Simulation summary

rhombohedral ZnBe₃Te₃S (No. 160)
functional: DFT (r2SCAN)
volume: 21.7 Å³ per atom

Sr2AgPdNi4Au4 (C2)
functional: DFT (r2SCAN)
volume: 18.1 Å³ per atom

monoclinic Sc-Au-Al compound Sc₃Au₂Al₄ (No. 12)
functional: r²SCAN+SOC
volume: 18.4 Å³ per atom

tetragonal Sc-Ru-Ga compound Sc₃Ru₂Ga (No. 123)
functional: DFT (r2SCAN)
volume: 17.2 Å³ per atom

tetragonal K-Cd-Bi compound KCdBi (No. 129)
functional: DFT (r2SCAN)
volume: 34.0 Å³ per atom

Li5AgCu (Imm2)
functional: DFT-PBEsol
volume: 15.3 Å³ per atom

monoclinic Pb₃Co₂La₂GeSi₂ (No. 5)
functional: DFT-PBEsol
volume: 21.1 Å³ per atom

orthorhombic RbKAsOF₅ (No. 44)
functional: OFR2
volume: 16.0 Å³ per atom

tetragonal hafnium tantalum silicide (Hf₂TaSi₂) (No. 127)
functional: DFT (r2SCAN)
volume: 17.1 Å³ per atom

rhombohedral gold indium oxide (AuInO₂) (No. 166)
functional: SevenNet-l3i5+D3(BJ) (machine-learned potential)
volume: 15.1 Å³ per atom

orthorhombic Pt-Ni compound Pt₃Ni₅ (No. 65)
functional: MACE-MPA-0 (machine-learned potential)
volume: 12.9 Å³ per atom

triclinic Ru-Ag-Cu compound Ru₃Ag₂Cu₂ (No. 2)
functional: DFT-PBEsol
volume: 13.9 Å³ per atom

Pd12AlCd3 (Im-3m)
functional: DFT-PBEsol
volume: 15.2 Å³ per atom

HfMo3S4Te2Se2 (Cm)
functional: DFT (r2SCAN)
volume: 22.4 Å³ per atom

PtCo4Ni3 (Pmm2)
functional: DFT (r2SCAN)
volume: 11.4 Å³ per atom

orthorhombic AtCl₃ (No. 36)
functional: optB88-vdW
volume: 31.2 Å³ per atom

cubic La₆CSb₂ (No. 225)
functional: DFT-PBEsol
volume: 27.5 Å³ per atom

Cd4HgS3Te2 (Cm)
functional: PET-OMat-S (machine-learned potential)
volume: 30.0 Å³ per atom

hexagonal Ni-Sn compound NiSn (No. 191)
functional: DFT (r2SCAN)
volume: 17.0 Å³ per atom
measured: NiSn (P63/mmc): volume = 18.18 Å³/atom (diffraction)

Cu2SnBr6 (R-3)
functional: rVV10
volume: 27.8 Å³ per atom

monoclinic Zr-Ir-In compound Zr₂Ir₃In₂ (No. 8)
functional: MACE-MPA-0 (machine-learned potential)
volume: 19.2 Å³ per atom

Ba3PbTi2Nb2O12 (I4mm)
functional: MACE-MPA-0 (machine-learned potential)
volume: 13.8 Å³ per atom

monoclinic lanthanum yttrium iridium oxide (LaY₅Ir₂O₁₄) (No. 12)
functional: SevenNet-0 (machine-learned potential)
volume: 13.4 Å³ per atom

Ti2TaAl3 (Cmmm)
functional: DFT (r2SCAN)
volume: 16.2 Å³ per atom

monoclinic Co-Pt-Ni compound Co₅PtNi₂ (No. 8)
functional: DFT-PBEsol
volume: 11.1 Å³ per atom

tetragonal Co-Pt compound CoPt₂ (No. 141)
functional: MACE-MPA-0 (machine-learned potential)
volume: 14.3 Å³ per atom

monoclinic barium bismuth arsenide (Ba₂BiAs₅) (No. 8)
functional: DFT-PBEsol
volume: 28.0 Å³ per atom

orthorhombic bismuth niobium oxide (BiNbO₄) (No. 36)
functional: hybrid DFT (HSE06)
volume: 14.0 Å³ per atom
measured: BiNbO4 (P-1): volume = 13.55 Å³/atom (diffraction)

hexagonal La-Pt-Ga compound LaPt₄Ga₆ (No. 187)
functional: DFT-PBEsol
volume: 17.0 Å³ per atom

Sr3Ca3Ga4P8 (C2)
functional: DFT-PBEsol
volume: 23.0 Å³ per atom

triclinic titanium tantalum molybdenum carbide (Ti₄Ta₃MoC₆) (No. 1)
functional: PET-MAD-S 1.6 (machine-learned potential)
volume: 12.0 Å³ per atom

orthorhombic Sn₆Ir₂CuRh₃Ba₃ (No. 22)
functional: DFT (r2SCAN)
volume: 24.4 Å³ per atom